* corundum-type In₂O₃(0001), 4.9 Å slab: DFT-LDA (remark: doubtful: it includes the strain energy of another functional's geometry) surface energy 1.3 J/m2
* VSi₂, (001) film, around 10 Å in thickness: DFT-LDA density of states within about 0.2 eV of the Fermi level 0.787 states/eV per atom
* Cu3Sn (space group P63/mmc), (0001) surface, 8.6 Å film: PBEsol+D3 density of states within about 0.2 eV of the Fermi level 0.285 states/eV per atom
* CaF2-type PtGa₂(110), 4.2 Å slab: GGA-PBEsol density of states within about 0.2 eV of the Fermi level 0.523 states/eV per atom
* zinc-blende CdSe (space group F-43m), Mn substituting for Cd, 1 in 16: GGA-PBEsol largest spin moment on one atom 4.189 μB
* In4Ga4P2SbAs5 (space group Fmm2): GGA-PBE energy of mixing from In2Ga2PAs3 and In2Ga2PSb3 in the Pmm2 structure 6.314 meV/atom
* Sc4AlGaN6 (space group C2/m), (010) surface, 4.6 Å film: GGA-PBEsol surface energy 3.1 J/m2
* GaSe (space group P-6m2, #187), sheet, 4-layer slab: HSE06@PBE theoretical band gap 1.8 eV; vs experiment: GaSe (monolayer, P-6m2): band gap 3.5 eV (monolayer, film, scanning tunnelling spectroscopy)